* trigonal Hg2AsI in P3m1, #156: PBEsol DOS near E_F (about ±0.2 eV) 0.298 states/eV per atom, mean Fermi velocity ⟨v_F⟩ 6.616 10⁵ m/s
* tetragonal CaSnO2S in P4/mmm, #123: PBE (remark: doubtful) DOS near E_F (about ±0.2 eV) 0.054 states/eV per atom
* rhombohedral Fe3Sn2 in R-3m, #166: PBEsol DOS near E_F (about ±0.2 eV) 0.559 states/eV per atom, spin polarization near E_F 9.56 %, highest spin magnetic moment among all atomic sites 2.056 μ_B [expt.: ordered moment = 2.1 μB (single crystal, for Fe, 5 K, saturation magnetization per Fe)]
* C15 ScAl2 in Fd-3m: LDA DOS near E_F (about ±0.2 eV) 0.618 states/eV per atom